Simulation summary

PBEsol predicts that hexagonal C3InNb4 (P63/mmc, hexagonal) (+1.6% uniaxial strain along [0001]) has a lattice parameter along the a axis of 3.129 Å, a cell parameter along the c axis of 25.14 Å, a volumetric mass density of 8.139 g/cm³, an avg. NN distance rNN of 2.296 Å, a minimum first-shell distance around C of 2.151 Å and a longest C–X distance (X = first-shell neighbor) of 2.248 Å.

PBEsol gives cubic As3Ga4P (P-43m, cubic) a cell volume per atom of 22.3 Å³/atom.

r²SCAN+rVV10 predicts that TiWO5 (Pm) (+2% biaxial strain in the (001) plane, other dimensions held) has a theoretical VBM–CBM gap of 1.66 eV.

PBEsol gives rhombohedral Al2BiO6Ti (R3, rhombohedral) a cell volume per atom of 10.4 Å³/atom.

PBEsol gives orthorhombic AlInO4Zn (Imma, orthorhombic) a compression modulus of 167 GPa.

LDA predicts that 4H-CSi has an average electronic part of the relative permittivity of 7.139. Experiment gives CSi (P63mc) an electronic permittivity of 6.56 (4-layer polytype, in the basal plane, long-wavelength limit of Cauchy fit to measured indices).

rev-vdW-DF2 predicts that WTaSeTe3 (P3m1) has an E_f of -0.30 eV atom⁻¹.

SevenNet-0 (machine-learned potential) gives monoclinic InN4Sc3 (C2/m, monoclinic) (C2/m order with 46% unlike pairs) a cell volume per atom of 11.8 Å³/atom.

PBE+D3(BJ) predicts that 2H beta-GaSe has a compression modulus of 32 GPa. Experimentally, GaSe (P-6m2) has a bulk modulus of 28.6 GPa (the Reuss average, which is a lower bound, from measured elastic constants).

PET-OMAD-S (machine-learned potential) gives monoclinic HfO6SiSn (P2, monoclinic) (-1% uniaxial strain along [010]) a strain energy per atom of 0.238 meV atom⁻¹ and a tension-positive uniaxial stress of -0.375 GPa.

PBE predicts that CdFe2O4 (I41/amd) has a magnetic moment of 0.00 Bohr magnetons per atom.

PBEsol gives tetragonal Au2BaO5Y (P4/mmm, tetragonal) a theoretical VBM–CBM gap of 0.00 eV.